{"formula": "zirconium(IV) chloride (ZrCl4)", "sg": "No. 13", "case": "external pressure of 1.5 GPa", "xc": "PBE+D2", "V/N [Å³/atom]": 25.6, "expt.": "ZrCl4 (P2/c) at ambient pressure: volume 27.82 Å³/atom (diffraction)"}
{"formula": "NiAl4", "sg": "No. 12", "case": "external pressure of 10 GPa", "xc": "EAM (force field)", "V/N [Å³/atom]": 14.0}
{"formula": "PtNi3", "sg": "No. 65", "case": "+3% [010]/[100] shear strain", "xc": "PBEsol", "net spin moment [μ_B/atom]": 0.54, "expt.": "unstrained Ni0.75Pt0.25 (alloy): saturation moment per atom 0.44 μB"}
{"formula": "TaNbP2", "sg": "No. 44", "case": "[100] axis strained uniaxially by +0.5%", "xc": "PBE", "energy relative to the unstrained structure [meV atom⁻¹]": 0.267, "σ_uniaxial (tensile > 0) [GPa]": 1.065}
{"formula": "2H-SnS2", "sg": "P-3m1", "case": "+1.6% biaxial strain in the (0001) plane", "xc": "GW (G0W0 from LDA)", "theoretical lowest direct band-gap energy E_dir [eV]": 2.074, "expt.": "unstrained SnS2 (CdI2 type, P-3m1): smallest direct gap 2.88 eV (single crystal, forbidden direct transitions, optical absorption)"}
{"formula": "Cu3PS3", "sg": "No. 161", "xc": "r2SCAN", "average electron effective mass [m0]": 0.50}
{"formula": "YInN2", "sg": "No. 164", "xc": "revTPSS", "V/N [Å³/atom]": 13.7}
{"formula": "TaNbCN", "sg": "No. 123", "xc": "MACE-MPA-0 (machine-learned potential)", "E_f [eV/atom]": -0.76}
{"formula": "K2NaAsCl6", "sg": "No. 225", "case": "external pressure of 4 GPa", "xc": "PBEsol", "V/N [Å³/atom]": 23.8}
{"formula": "BaSrGa4Te8", "sg": "C2", "case": "+1.5% uniaxial strain along [001], other dimensions held", "xc": "PET-OMat-S (machine-learned potential)", "energy relative to the unstrained structure [meV atom⁻¹]": 0.877, "σ_uniaxial (tensile > 0) [GPa]": 0.515}
{"formula": "Al3N2P", "sg": "No. 156", "case": "lattice parameters set to Ga3N2P values", "xc": "PBEsol", "remark": "doubtful: the result may have an error that comes from the set-up or the analysis", "average first-shell bond length around the Al site [angstrom]": 2.058}
{"formula": "indium(II) sulfide (InS)", "sg": "No. 12", "xc": "PBE+D3(BJ)", "bulk modulus K [GPa]": 38}
{"formula": "Hg2SSe", "sg": "No. 8", "xc": "PBEsol", "remark": "without LO-TO splitting", "top zone-centre optical mode [cm-1]": 258}
{"formula": "Al3B5As8", "sg": "Cm", "case": "+2% biaxial strain in the (010) plane, other dimensions held", "xc": "LDA", "theoretical energy gap [eV]": 0.00}
{"formula": "W2PtS6", "sg": "No. 156", "xc": "PBE+D3(BJ)", "V/N [Å³/atom]": 17.8}
{"formula": "Sn3GeSi2N8", "sg": "Pm", "case": "+2% uniaxial strain along [001]", "xc": "SevenNet-0 (machine-learned potential)", "energy relative to the unstrained structure [meV atom⁻¹]": 2.124, "σ_uniaxial (tensile > 0) [GPa]": 2.491}
{"formula": "wolframite nickel(II) tungstate", "case": "[001] axis strained uniaxially by -3.6%", "xc": "PBEsol", "V/N [Å³/atom]": 10.3, "expt.": "unstrained NiWO4 (P2/c): volume 10.65 Å³/atom (diffraction)"}
{"formula": "indium(III) nitride (InN)", "sg": "No. 194", "xc": "PET-OMat-S (machine-learned potential)", "energy difference ΔE with respect to the wurtzite phase [meV atom⁻¹]": 374.8}
{"formula": "bismuth(III) telluride (Bi2Te3)", "sg": "No. 166", "case": "(0001) in-plane biaxial strain of +0.75%", "xc": "PBE+D3(BJ)", "cell length a [angstrom]": 4.417, "cell length c [angstrom]": 29.88, "ρ_calc [g/cc]": 7.900, "average distance from each atom to its closest neighbor [angstrom]": 3.109, "shortest Bi nearest-neighbour distance [angstrom]": 3.075, "longest Bi–neighbour distance in the first coordination sphere [angstrom]": 3.244, "expt.": "unstrained Bi2Te3 (tetradymite structure, R-3m): density 7.86 g/cm³ (from X-ray cell); unstrained Bi2Te3 (trigonal, layered, R-3m): a = 4.38, c = 30.36 Å"}
{"formula": "RuPd2Ni3Si3", "sg": "Amm2", "xc": "SevenNet-l3i5 (machine-learned potential)", "bulk modulus K [GPa]": 200}
{"formula": "antifluorite dimagnesium plumbide", "case": "(001) in-plane biaxial strain of -0.75%", "xc": "PBE", "V/N [Å³/atom]": 27.3, "expt.": "unstrained Mg2Pb (Fm-3m): volume 26.38 Å³/atom (293 K, diffraction)"}
{"formula": "Al4ZrC4", "sg": "No. 164", "case": "[1-100] axis strained uniaxially by -2%", "xc": "r2SCAN", "mean density of states in a window of roughly ±0.4 eV centred on EF [states/eV per atom]": 0.103, "energy relative to the unstrained structure [meV atom⁻¹]": 4.832, "σ_uniaxial (tensile > 0) [GPa]": -6.645}
{"formula": "lanthanum monoxide (LaO)", "sg": "No. 225", "xc": "PBEsol", "remark": "without LO-TO splitting", "top zone-centre optical mode [cm-1]": 347}
{"formula": "Hf3Zr2N5", "sg": "No. 166", "xc": "PET-OMAD-S (machine-learned potential)", "E_f [eV/atom]": -1.96}
{"formula": "SiGe", "sg": "No. 51", "xc": "PBE", "cell length a [angstrom]": 3.958, "lattice constant b [angstrom]": 3.963, "cell length c [angstrom]": 5.593, "ρ_calc [g/cc]": 3.812, "average distance from each atom to its closest neighbor [angstrom]": 2.405, "min. NN distance for Si [angstrom]": 2.385}
{"formula": "lanthanum monoselenide (LaSe)", "sg": "No. 225", "case": "lattice parameters set to LaTe values", "xc": "PET-MAD-S 1.6 (machine-learned potential)", "bulk modulus K [GPa]": 34, "expt.": "unstrained LaSe (Fm-3m): bulk modulus 74 GPa (powder, synchrotron X-ray diffraction in a diamond anvil cell)"}
{"formula": "CoRhAl6", "sg": "P-6m2", "xc": "PET-OMat-S (machine-learned potential)", "E_f [eV/atom]": -0.52}
{"formula": "BaCaAsI", "sg": "No. 25", "case": "lattice parameters set to BaCaPI values", "xc": "PBE", "average electron effective mass [m0]": 0.32}
{"formula": "Cd4SeTe3", "sg": "P3m1", "case": "+2% biaxial strain in the (0001) plane", "xc": "r2SCAN", "(0001) out-of-plane strain [%]": -1.567}
{"formula": "NbWAl10", "sg": "No. 148", "case": "[0001] axis strained uniaxially by -2%", "xc": "r2SCAN", "⟨ε⊥⟩ [%]": 0.465}
{"formula": "Al2TaNbO8", "sg": "No. 8", "case": "(010) in-plane biaxial strain of -1.2%", "xc": "HSE06@PBE", "theoretical energy gap [eV]": 5.66}
{"formula": "Sn3Ge5", "sg": "Pm", "case": "+4.5% shear strain between [100] and [010]", "xc": "r2SCAN", "energy relative to the unstrained structure [meV atom⁻¹]": 6.201, "shear stress component [GPa]": 1.617}